Formula & Symmetry & Case & Theory & Remark & Result & lab value \\
\hline
BiSbTe3 & Immm & - & PBEsol & - & mean atomic volume 31.6 Å^3/atom & - \\
L12 Fe₃Ni & - & under uniaxial strain of -1% in the [001] direction & PBEsol & - & mean atomic volume 10.5 Å^3/atom & - \\
ordered AlP₀.₅As₀.₅ & P4̄m2, tetragonal & - & B3PW91 & - & computed smallest direct gap 2.721 eV & - \\
KLaZr₂O₆ & Amm2, orthorhombic & - & PBEsol & - & mean atomic volume 14.0 Å^3/atom & - \\
NiAs-type CrTe & P63/mmc & no spin & LDA & - & computed band gap 0.00 eV & CrTe (B8_1 (NiAs type), P63/mmc): band gap = 0 eV (metallic, no gap) \\
Sc2TaNbO8 & C2 & - & mBJ & - & computed band gap 3.37 eV & - \\
CuAu-ordered AlGaAs2 & P-4m2 & - & LDA & - & lattice constant a 3.971 Å; cell length c 5.608 Å; mass density 4.629 g/cm^3; avg. NN distance r_NN 2.431 Å; d_min(As–first shell) 2.430 Å; largest As–ligand distance in the first coordination shell 2.431 Å & - \\
Co₃PdGeSi₃ & R3, rhombohedral & under uniaxial strain of -2.4% in the [0001] direction & PBE & - & strain averaged over the two transverse directions 0.752 % & - \\
Ti₃Cu & Pm3̄n, cubic & at the lattice parameters of Ti₃Au & PBEsol & doubtful: the average over energy may be far from the value at the Fermi level itself, and can even change the other way & electronic density of states near the Fermi level (within about 0.2 eV) 1.349 states/eV per atom & - \\
HfTaC₂ & P4/mmm, tetragonal & at the lattice parameters of VTaC₂ & optB88-vdW & - & electronic density of states near the Fermi level (within about 0.2 eV) 0.243 states/eV per atom; mean Fermi velocity ⟨v_F⟩ 8.524 10⁵ m/s; G_Hill 293.3 GPa; Young's modulus (Voigt–Reuss–Hill average) 729.8 GPa; elastic stiffness constant C11 836.5 GPa; elastic stiffness constant C12 400.6 GPa & unstrained HfTaC2 (alloy, Fm-3m): Young's modulus = 549 GPa (95.7% dense) \\
ordered Hf₀.₂₅Ti₀.₇₅O₂ & P2, monoclinic & ε_biax = +1% in the (001) plane & PET-OMAD-S+D3(BJ) (machine-learned potential) & - & energy relative to the unstrained structure 2.189 meV atom⁻¹; average in-plane normal stress (+ tensile, − compressive) 3.331 GPa & - \\
TiS2 & - & sheet & HSE06 & - & computed smallest direct gap 1.188 eV & - \\
InGaSSe & P3m1, trigonal & - & PBE+D3(BJ) & - & hole eff. mass (directional harmonic avg.) 0.247 mₑ & - \\
VGa₃ & Pm3̄n, cubic & - & r2SCAN+rVV10 & not the ground state & electronic density of states near the Fermi level (within about 0.2 eV) 0.541 states/eV per atom; spin polarization ratio near the Fermi energy 13.68 %; maximum local spin moment 2.473 Bohr magnetons & - \\
CdHgSSe & R3m, rhombohedral & ε_biax = -4.5% in the (0001) plane & PET-OMAD-S (machine-learned potential) & - & mean atomic volume 25.4 Å^3/atom & - \\
CaAl₂HfO₆ & R32, rhombohedral & - & rSCAN & - & average electron effective mass 0.86 mₑ & - \\